Simulation summary

## TiMnTe4 (C2/m), -1.6% biaxial strain in the (100) plane
rev-vdW-DF2 results
net magnetization: 0.4 μ_B/atom

## orthorhombic FeMn₂Si₂ (Immm, no. 71)
vdW-DF-cx results
net magnetization: 1.3 μ_B/atom

## Ba2Fe2O5 (P4/mmm), spins up-up-down-down
HSE06 results
net magnetization: 0.0 μ_B/atom

## Ti2CoMg (F-43m)
PBEsol results
remark: doubtful: a reported test of magnetic order or of stability may not show what is said of it
net magnetization: 0.3 μ_B/atom

## hexagonal NbMnAl (P6₃/mmc, no. 194)
HISS results
net magnetization: 0.9 μ_B/atom

## VAu7 (I4/mmm)
WC results
net magnetization: 0.3 μ_B/atom

## B2 MnPd (Pm3̄m, no. 221), biaxially strained by +2.4% in the (001) plane
PBEsol+SOC results
remark: not the ground state
net magnetization: 2.2 μ_B/atom

## FeIr3 (Pm-3m), +1.6% uniaxial strain along [001]
PBEsol results
net magnetization: 0.0 μ_B/atom

## monoclinic FeRuCo₁₆ (C2/m, no. 12)
r²SCAN+rVV10 results
net magnetization: 1.9 μ_B/atom

## tetragonal VRuMn₂ (P4/mmm, no. 123)
r²SCAN+SOC results
remark: not the ground state; doubtful
net magnetization: 1.1 μ_B/atom

## tetragonal MoGeO₄ (P4̄2₁m, no. 113)
PBEsol results
net magnetization: 0.2 μ_B/atom

## hexagonal La₃MnAlS₇ (P6₃, no. 173), antiferromagnetic order between adjacent (0001) planes
HSE12 results
net magnetization: 0.0 μ_B/atom

## Mn2CrGa3 (P4/mmm)
r2SCAN results
remark: not the ground state
net magnetization: 0.6 μ_B/atom

## hexagonal GdH₃ (P6₃/mmc, no. 194), biaxially strained by -1% in the (0001) plane
HSE06 results
net magnetization: 1.8 μ_B/atom

## BaLaFeTaO6 (I-4), -2.4% uniaxial strain along [100]
PBEsol results
net magnetization: 0.4 μ_B/atom

## hexagonal Ni₇Ge (P6̄m2, no. 187), biaxially strained by +1.2% in the (0001) plane
rVV10 results
net magnetization: 0.3 μ_B/atom

## MnAu4 (C2/m)
WC results
remark: not the ground state
net magnetization: 0.0 μ_B/atom
expt.: MnAu4 (Ni4Mo type, I4/m): saturation moment per atom = 0.83 μB (0 K, ordered state)

## monoclinic Fe₂CoMn₃ (P2/m, no. 10), 8 GPa
v2-sregTM results
net magnetization: 0.0 μ_B/atom

## rhombohedral NdAgSeTe (R3̄m, no. 166)
PBEsol+SOC results
net magnetization: 0.7 μ_B/atom

## trigonal Gd₂Pd₆In (P3̄m1, no. 164)
HSE06 results
net magnetization: 1.6 μ_B/atom

## tetragonal UMn₄Al₈ (I4/mmm, no. 139)
r2SCAN results
net magnetization: 1.0 μ_B/atom

## trigonal VWS₃Se (P3m1, no. 156), 4 GPa
HISS results
net magnetization: 0.2 μ_B/atom

## orthorhombic Ni₃Pd (Imm2, no. 44)
PBEsol results
net magnetization: 0.6 μ_B/atom
expt.: Ni0.75Pd0.25 (alloy, Fm-3m): saturation moment per atom = 0.59 μB

## orthorhombic TiMnFePt (Pmmm, no. 47), [001] axis strained uniaxially by +2.4%
LDA results
net magnetization: 1.0 μ_B/atom

## orthorhombic FeNbGe₂ (Pmmn, no. 59), UUDD spin arrangement
WC results
net magnetization: 0.0 μ_B/atom

## monoclinic FeCo₃Pt (P2₁/m, no. 11), 8 GPa
HSE06 results
net magnetization: 1.9 μ_B/atom

## hexagonal Ni₆CuGe (P6̄m2, no. 187), [11̄00] axis strained uniaxially by +1%
PBEsol results
net magnetization: 0.2 μ_B/atom

## Sc2CrNi9 (P4/mmm)
mBEEF results
remark: doubtful: the run may have ended in a false, metastable or unconverged electronic or spin state
net magnetization: 0.2 μ_B/atom

## rhombohedral CrTi₂HfN₄ (R3m, no. 160), 8 GPa
vdW-DF results
net magnetization: 0.3 μ_B/atom

## tetragonal FeGa₄Al (I4/mcm, no. 140), ε = +3% along [110], all other strain components zero
PBEsol results
net magnetization: 0.1 μ_B/atom

## rhombohedral Mn₃GaVSe₈ (R3m, no. 160)
PBEsol results
remark: doubtful
net magnetization: 0.5 μ_B/atom

## CoAg6Al (P4/mmm), +2.25% biaxial strain in the (001) plane, other dimensions held
r2SCAN results
net magnetization: 0.0 μ_B/atom